DFT results

## wurtz-stannite MgCu$_2$SiS$_4$, substitutional Mn on the Cu site (MnCu), 1 out of 8
HSE06 results
theoretical widest gap in the density of states around E$_F$: 2.156 eV
theoretical energy gap between occupied and unoccupied states: 0.562 eV
total magnetization of the cell: 4 μ_B
maximum site-projected spin moment: 3.770 μ_B
experiment: undoped MgCu2SiS4 (Pmn21): optical gap 3.2 eV (at an unstated temperature, by diffuse reflectance)

## Mg2Si2P3As (C2), Sb substituting for As, 1 in 8
r2SCANh results
theoretical widest gap in the density of states around E$_F$: 1.956 eV
theoretical energy gap between occupied and unoccupied states: 1.956 eV

## MgGeP2 (I-42d), W substituting for Mg, 25% W
HSE06 results
theoretical widest gap in the density of states around E$_F$: 0.281 eV
theoretical energy gap between occupied and unoccupied states: 0.000 eV
experiment: undoped MgGeP2 (sphalerite, F-43m): band gap 2.0 eV

## SrI2 (R-3m)
optB86b-vdW results
theoretical widest gap in the density of states around E$_F$: 3.759 eV
theoretical energy gap between occupied and unoccupied states: 3.759 eV

## 3R-LaCuO$_2$, substitutional P on the Cu site (PCu), 1 out of 8
HSE06 results
theoretical widest gap in the density of states around E$_F$: 2.138 eV
theoretical energy gap between occupied and unoccupied states: 2.138 eV

## LiZrRhPb (F$\bar{4}$3m, cubic), substitutional Sb on the Pb site (SbPb), 1 out of 8
HSE06 results
theoretical widest gap in the density of states around E$_F$: 1.530 eV
theoretical energy gap between occupied and unoccupied states: 0.000 eV

## RbKPdBr$_4$ (Pmmm, orthorhombic), substitutional I on the Br site (IBr), 1 out of 16
PBE0 results
theoretical widest gap in the density of states around E$_F$: 3.308 eV
theoretical energy gap between occupied and unoccupied states: 3.308 eV

## NaLa$_2$NbO$_6$ (R3, rhombohedral)
DD-r2SCANH results
theoretical widest gap in the density of states around E$_F$: 6.326 eV
theoretical energy gap between occupied and unoccupied states: 6.326 eV

## InGa3TeSe3 (P3m1), Cl substituting for Se (site 2 of 3), 1 in 12
r2SCAN+rVV10 results
remark: doubtful: the moment doesn't fit the electron count, so bands are partly filled on this k-mesh
theoretical widest gap in the density of states around E$_F$: 0.275 eV
theoretical energy gap between occupied and unoccupied states: 0.000 eV

## LiCaCl$_3$ (R3c, rhombohedral), substitutional Sr on the Ca site (SrCa), 1 out of 6
HSE06 results
theoretical widest gap in the density of states around E$_F$: 7.075 eV
theoretical energy gap between occupied and unoccupied states: 7.075 eV

## GaB$_2$P$_3$ (Cm, monoclinic)
PBEsol0 results
theoretical widest gap in the density of states around E$_F$: 1.676 eV
theoretical energy gap between occupied and unoccupied states: 1.676 eV

## YSc$_2$Al$_3$N$_6$ (P$\bar{3}$m1, trigonal), neutral Al-on-Y antisite (AlY), 48-atom supercell
HSE06 results
theoretical widest gap in the density of states around E$_F$: 1.280 eV
theoretical energy gap between occupied and unoccupied states: 1.280 eV

## barium manganese trioxide (BaMnO$_3$) (R3m, rhombohedral), neutral O monovacancy (VO) (site 1 of 3), 30-atom supercell
HSE06 results
theoretical widest gap in the density of states around E$_F$: 2.835 eV
theoretical energy gap between occupied and unoccupied states: 2.835 eV
total magnetization of the cell: 6 μ_B
maximum site-projected spin moment: 3.258 μ_B

## Ga$_3$Al$_2$P$_2$As$_3$ (Cm, monoclinic)
HSE06 results
theoretical widest gap in the density of states around E$_F$: 2.096 eV
theoretical energy gap between occupied and unoccupied states: 2.096 eV

## chalcopyrite copper aluminum selenide, substitutional C on the Se site (CSe), C doping level: 12.5%
HSE06 results
theoretical widest gap in the density of states around E$_F$: 1.754 eV
theoretical energy gap between occupied and unoccupied states: 0.264 eV
total magnetization of the cell: 0.000 μ_B
maximum site-projected spin moment: 0.000 μ_B
experiment: undoped CuAlSe2 (I-42d): band gap 2.67 eV (direct)

## sinoite (disilicon dinitride oxide), substitutional Au on the Si site (AuSi), 1 out of 16
PBEsol results
theoretical widest gap in the density of states around E$_F$: 3.299 eV
theoretical energy gap between occupied and unoccupied states: 0.370 eV